When ordered Hg$_{0.5}$Cd$_{0.25}$Zn$_{0.25}$S (space group I$\bar{4}$2m) is calculated with HSEsol, the calculated band gap E$_{g}$ is 1.32 eV. When Cu$_{2}$ZnSiTe$_{2}$S$_{2}$ (space group C2) is calculated with HSE06, the ΔH$_{f}$ is -0.45 eV per atom. We ran r2SCAN on the neutral point defect V$_\text{Ga}$ in La$_{2}$Au$_{12}$Ga$_{7}$ (space group P$\bar{3}$) and found that its net moment change per monovacancy (ΔM$_{vac}$) is 0.00 Bohr magnetons. When Cu$_{2}$ZrSn (11$\bar{2}$0) (space group P6$_{3}$/mmc) is calculated with r2SCAN, the surface energy is 1.46 J/m2. We ran r2SCAN on Pt$_{3}$P$_{2}$S$_{8}$ (0001) (space group P$\bar{3}$m1) and found that its surface energy is 0.07 J/m2. We ran r2SCAN+U on a neutral O vacancy in MnZr(BO3)2 (space group R-3) and found that its net moment change per monovacancy (ΔM$_{vac}$) is 0.00 Bohr magnetons. We ran r2SCAN+rVV10 on the (31-1) surface of Cd2Sn2Sb3P (space group C2) and found that its surface energy is 0.55 J/m2. We ran r2SCAN with spin-orbit coupling on CuAlTe2 (space group I-42d) and found that its overall proportion of VBM spin polarization along one axis from r2SCAN is 50 %, its r²SCAN spin-splitting energy ΔE at the CBM is 0.000 meV, its r²SCAN linear spin-splitting constant α$_{CBM}$ is 0.03 eV Å, its proportion of Rashba-type spin texture at the CB edge calculated with r²SCAN is 0.00 % and its valley splitting at the valence band maximum (r2SCAN) is 0.000 meV. We ran r2SCAN+rVV10, with faces that a learned potential relaxed and DFT didn't on CsIr$_{2}$In$_{9}$ (space group P6/mmm) (face: (0 0 1)) and found that its formation energy of a 5 nm nanoparticle from MLIP-relaxed slabs (no DFT relaxation) is -0.138 eV per atom. When LuIrGe (space group Pnma) is calculated with r2SCAN, the ΔH$_{f}$ is -1.01 eV per atom. We ran r2SCAN on ordered PbHf$_{0.125}$Zr$_{0.5}$Ti$_{0.375}$O$_{3}$ (105) (space group I4mm) and found that its surface energy is 1.00 J/m2. In the lab, Nb3Pb (Pm-3n) shows a formation enthalpy of -41.6 kJ/mol (high-temperature direct synthesis calorimetry). We ran r2SCAN on A15 Nb$_{3}$Pb and found that its ΔH$_{f}$ is 0.03 eV per atom. Measurements on TiO (α) find a formation enthalpy of -519 kJ/mol (298 K). When epsilon-titanium monoxide is calculated with r2SCAN+rVV10, the ΔH$_{f}$ is -2.87 eV per atom. When Mg32Si15Bi (space group Im-3m) is calculated with r2SCANh, the mass density is 2.27 g/cm³ and the energy relative to competing phases is 11 meV/atom. When Ge3Si13 (space group P1) is calculated with r2SCAN, the magnetic moment per atom is 0.00 μB per atom. We ran PBEsol on the (10-14) surface of Ti2CN (space group R-3m) and found that its vacuum work function is 3.54 eV. When the (001) surface of Lu2CoGa4Ge2 (space group I4/mmm) (no spin) is calculated with r2SCAN, the vacuum work function is 3.48 eV. When the (10$\bar{1}$0) facet of Cu$_{3}$As (tricopper arsenide) (space group P6$_{3}$/mmc) is calculated with r2SCAN, the vacuum work function is 4.85 eV. When chalcopyrite magnesium germanium phosphide is calculated with r2SCAN+rVV10, the ΔH$_{f}$ is -0.39 eV per atom. When Ba$_{6}$BiP$_{3}$ (space group P2$_{1}$/m) is calculated with HSE06, the magnetic moment per atom is 0.00 μB per atom. We ran r2SCAN on the (110) surface of CaCu9Si2 (space group I41/amd) and found that its surface energy is 1.39 J/m2. When NaInS2 (space group R-3m) is calculated with an optimally tuned hybrid (PBE-based, with a spin-orbit correction), the calculated difference between the minimum direct gap and the fundamental gap with the optimally tuned hybrid functional is 0.23 eV. When orthorhombic zinc monoarsenide is calculated with r2SCAN, the ΔH$_{f}$ is -0.20 eV per atom. We ran HSE06 on InSbO$_{4}$ (indium antimonate) (space group P2/c) and found that its calculated minimum direct band gap is 3.02 eV. We ran r2SCAN on Sr$_{3}$PbNiO$_{6}$ (space group R$\bar{3}$c) (remark: the magnetic order is undecided) and found that its largest atomic magnetic moment is 1.65 Bohr magnetons, its μ$_{0M}$ is 0.14 T and its energy change from FM to the most stable non-FM ordering is 0.0 meV per magnetic atom. When PtSe (102) (space group P4$_{2}$/mmc) is calculated with r2SCAN+rVV10 (remark: may be polar), the surface energy is 1.03 J/m2. When Mn$_{3}$Al$_{2}$Ge (space group Cmmm) is calculated with r2SCAN, the cell volume per atom is 13.9 Å^3/atom. When Sc$_{5}$As$_{3}$ (space group Pnma) is calculated with r2SCAN, the surface energy γ of the lowest-energy face in its most stable termination is 1.11 J/m2 and the Φ (lowest-energy face, lowest-energy termination) is 3.59 eV. When CrB-type nickel monoboride (111) (spin-restricted) is calculated with r2SCAN, the surface energy is 1.69 J/m2. When Na3AlAs2 (space group Ibam) is calculated with r2SCAN+rVV10, the ΔH$_{f}$ is -0.65 eV per atom. We ran r2SCAN on the (001) surface of CuNi2O4 (space group I41/amd) and found that its surface energy is 1.00 J/m2. We ran r2SCAN on Cu$_{2}$HgSnSe$_{3}$S (010) (space group Cm) (remark: on (010), next to Cu) and found that its ΔE‡_diss from H$_{2}$(g) (r²SCAN) is 0.839 eV and its transition-state (TS) energy for H$_{2}$ splitting at the r2SCAN level is 0.84 eV.